{"formula": "rock-salt HfN", "sg": "Fm-3m", "xc": "SevenNet-l3i5 (machine-learned potential)", "remark": "without LO-TO splitting", "highest optical phonon frequency at Γ [1/cm]": 439}
{"formula": "rock-salt SnSe", "sg": "Fm-3m", "xc": "PBEsol", "remark": "without LO-TO splitting", "highest optical phonon frequency at Γ [1/cm]": 35}
{"formula": "cubic K3Sb", "sg": "Fm-3m", "xc": "PBEsol", "remark": "without LO-TO splitting", "highest optical phonon frequency at Γ [1/cm]": 116}
{"formula": "Al2GaP3", "sg": "P3m1", "xc": "PBEsol", "remark": "without LO-TO splitting", "highest optical phonon frequency at Γ [1/cm]": 441}
{"formula": "cubic Li3Sb", "xc": "PBEsol", "remark": "without LO-TO splitting", "highest optical phonon frequency at Γ [1/cm]": 344}
{"formula": "ScInN2", "sg": "P4/mmm", "xc": "PBEsol", "remark": "without LO-TO splitting", "highest optical phonon frequency at Γ [1/cm]": 507}
{"formula": "BaAg2S2", "sg": "I4/mmm", "xc": "PBEsol", "remark": "without LO-TO splitting", "highest optical phonon frequency at Γ [1/cm]": 266}
{"formula": "Pd3Sc", "sg": "Pm-3m", "case": "at the lattice parameters of TiPd3", "xc": "PBEsol", "remark": "without LO-TO splitting", "highest optical phonon frequency at Γ [1/cm]": 250}
{"formula": "HfTi3Al2C2", "sg": "P3m1", "xc": "PET-OMat-S (machine-learned potential)", "remark": "without LO-TO splitting", "highest optical phonon frequency at Γ [1/cm]": 632}
{"formula": "SnCu2Pd", "sg": "P-6m2", "xc": "PET-OMat-S (machine-learned potential)", "remark": "without LO-TO splitting", "highest optical phonon frequency at Γ [1/cm]": 261}
{"formula": "ScIrSi3", "sg": "I4mm", "xc": "r²SCAN", "remark": "without LO-TO splitting", "highest optical phonon frequency at Γ [1/cm]": 459}
{"formula": "TaW2", "sg": "I4/mmm", "xc": "EAM (force field)", "remark": "without LO-TO splitting", "highest optical phonon frequency at Γ [1/cm]": 183}
{"formula": "NbTiC", "sg": "R3m", "xc": "PBEsol", "remark": "without LO-TO splitting", "highest optical phonon frequency at Γ [1/cm]": 670}
{"formula": "VPd2", "sg": "Immm", "xc": "PET-OMAD-S (machine-learned potential)", "remark": "without LO-TO splitting", "highest optical phonon frequency at Γ [1/cm]": 234}
{"formula": "rock-salt ScN", "sg": "Fm-3m", "xc": "PBEsol", "remark": "without LO-TO splitting", "highest optical phonon frequency at Γ [1/cm]": 304, "experiment": "ScN (Fm-3m): highest zone-centre phonon 340.7 cm⁻¹ (film, spectroscopic ellipsometry)"}
{"formula": "MoReTaP3", "sg": "P-6", "xc": "PBEsol", "remark": "without LO-TO splitting", "highest optical phonon frequency at Γ [1/cm]": 433}
{"formula": "zinc-blende CdS", "sg": "F-43m", "xc": "PBEsol", "remark": "without LO-TO splitting", "highest optical phonon frequency at Γ [1/cm]": 235, "experiment": "CdS (F-43m): highest zone-centre phonon 246 cm⁻¹ (film, 4.1 nm, 100 K, in situ resonant Raman)"}
{"formula": "NiCuSn", "sg": "P3m1", "xc": "PBEsol", "remark": "without LO-TO splitting", "highest optical phonon frequency at Γ [1/cm]": 229}
{"formula": "InCuPt2", "sg": "P4/mmm", "case": "at the lattice parameters of Pt2CuAl", "xc": "PBEsol", "remark": "without LO-TO splitting", "highest optical phonon frequency at Γ [1/cm]": 257}
{"formula": "CoLiTe2", "sg": "R-3m", "xc": "PBEsol", "remark": "without LO-TO splitting", "highest optical phonon frequency at Γ [1/cm]": 247}
{"formula": "hcp Mg", "sg": "P63/mmc", "xc": "PBEsol", "remark": "without LO-TO splitting", "highest optical phonon frequency at Γ [1/cm]": 256, "experiment": "highest zone-centre phonon 7.23 THz (hcp, 290 K, Γ3+ mode, from force-constant fit to measured phonon data)"}
{"formula": "antifluorite Mg2Sn", "sg": "Fm-3m", "case": "+2% biaxial strain in the (001) plane", "xc": "r²SCAN", "remark": "without LO-TO splitting", "highest optical phonon frequency at Γ [1/cm]": 229, "experiment": "unstrained Mg2Sn (antifluorite, Fm-3m): highest zone-centre phonon 221 cm⁻¹ (ceramic, 300 K, Raman spectroscopy)"}
{"formula": "white tin (Sn)", "case": "ε_biax = +2.4% in the (001) plane, all other strains zero", "xc": "PET-OMAD-S (machine-learned potential)", "remark": "without LO-TO splitting", "highest optical phonon frequency at Γ [1/cm]": 111, "experiment": "unstrained Sn (beta-Sn, body-centred tetragonal, I41/amd): highest zone-centre phonon 125.1 cm⁻¹ (300 K, Raman scattering)"}
{"formula": "AlGa2ScN4", "sg": "P-42m", "xc": "PET-OMat-S (machine-learned potential)", "remark": "without LO-TO splitting", "highest optical phonon frequency at Γ [1/cm]": 676}
{"formula": "WBeO4", "sg": "F-43m", "xc": "PET-OMat-S+D3(BJ) (machine-learned potential)", "remark": "without LO-TO splitting", "highest optical phonon frequency at Γ [1/cm]": 1050}
{"formula": "AlB2-type YB2", "case": "+2% uniaxial deformation along [11-20], cell otherwise fixed", "xc": "r²SCAN", "remark": "without LO-TO splitting", "highest optical phonon frequency at Γ [1/cm]": 637}
{"formula": "GaSb", "xc": "PBE", "remark": "without LO-TO splitting", "highest optical phonon frequency at Γ [1/cm]": 217, "experiment": "highest zone-centre phonon 225.6 cm⁻¹ (zinc blende, Raman scattering)"}
{"formula": "AlNiBN", "sg": "P4/nmm", "xc": "MACE-MPA-0 (machine-learned potential)", "remark": "without LO-TO splitting", "highest optical phonon frequency at Γ [1/cm]": 1259}
{"formula": "ZnO", "case": "+2.25% uniaxial deformation along [0001], cell otherwise fixed", "xc": "Tersoff (force field)", "remark": "without LO-TO splitting", "highest optical phonon frequency at Γ [1/cm]": 643, "experiment": "ZnO (P63mc): highest zone-centre phonon 552 cm⁻¹ (the silent B1 mode, at 10 K, by inelastic neutron scattering, on a single crystal)"}
{"formula": "BN", "sg": "F-43m", "case": "(001) in-plane biaxial strain of -1.5%", "xc": "SevenNet-0+D3(BJ) (machine-learned potential)", "remark": "without LO-TO splitting", "highest optical phonon frequency at Γ [1/cm]": 828, "experiment": "unstrained BN (zinc blende, F-43m): highest zone-centre phonon 1055 cm⁻¹ (UV Raman)"}
{"formula": "rock-salt CdO", "case": "(111) in-plane biaxial strain of +1.5%", "xc": "r²SCAN", "remark": "without LO-TO splitting", "highest optical phonon frequency at Γ [1/cm]": 254, "experiment": "unstrained CdO (rocksalt, Fm-3m): highest zone-centre phonon 262 cm⁻¹ (infrared measurements)"}
{"formula": "TaWN", "sg": "P4/nmm", "xc": "PBEsol", "remark": "without LO-TO splitting", "highest optical phonon frequency at Γ [1/cm]": 604}